{"compound": "lutetium gold oxide LuAuO2", "space_group": "R-3m", "system": "gap: HSE06, wavelength: 589, thickness: 500", "method": "an independent-particle absorption spectrum (r²SCAN+rVV10, shifted to HSE06's gap)", "Abbe number": 13.1}
{"compound": "KNa(IO3)2", "space_group": "R3", "method": "r2SCAN", "net moment [μB per atom]": 0.00}
{"compound": "cesium oxide Cs2O2", "space_group": "Immm", "method": "r²SCAN with independent particles and HSE06's gap, where absorption reaches 1 per μm", "remark": "by direct transitions alone, 0.48 eV above the indirect gap", "photon energy at which absorption reaches 1 per μm [eV]": 3.62}
{"compound": "bismuth uranium oxide Bi2UO6", "space_group": "P-3m1", "method": "r2SCAN", "density [g/cm³]": 9.99, "energy above competing phases [meV/atom]": 22, "cohesive energy [eV/atom]": 5.21}
{"compound": "rhombohedral LaAlO3", "method": "HSE06", "calculated band gap [eV]": 5.31, "measured": "band gap 5.6 eV (single crystal, optical measurement)"}
{"compound": "BeGeF6", "space_group": "R-3", "method": "r²SCAN+U", "calculated least direct gap [eV]": 7.07}
{"compound": "CaMgIn2 intermetallic", "space_group": "Fm-3m", "system": "wavelength: 555, thickness: 10", "method": "PBEsol", "least plasma energy over polarisations [eV]": 5.06, "ratio of the second-greatest to the greatest of the three principal plasma energies": 1, "reflectance at 555 nm [%]": 61, "plasmonic quality −ε1/ε2 at 555 nm": 0.80, "lightness L*": 83, "redness a*": 17}
{"compound": "cadmium indium gallium telluride CdInGaTe4", "space_group": "I-4", "method": "r²SCAN+rVV10", "energy of formation [eV per atom]": -0.46}
{"compound": "potassium lithium zinc arsenide KLiZn2As2", "space_group": "P-6m2", "method": "r2SCAN", "density [g/cm³]": 3.93, "cohesive energy [eV/atom]": 2.37}
{"compound": "magnesium platinum oxide MgPt3O4", "space_group": "C2/m", "method": "r2SCAN", "energy of formation [eV per atom]": -1.12}
{"compound": "Na5Ca2Al(PO4)4", "space_group": "Cc", "method": "r2SCAN", "volume [Å³ per atom]": 12.5, "measured": "volume 12.64 Å³/atom (diffraction)"}
{"compound": "Ca6N3H2I", "space_group": "P-3m1", "method": "r²SCAN+rVV10", "volume [Å³ per atom]": 18.0}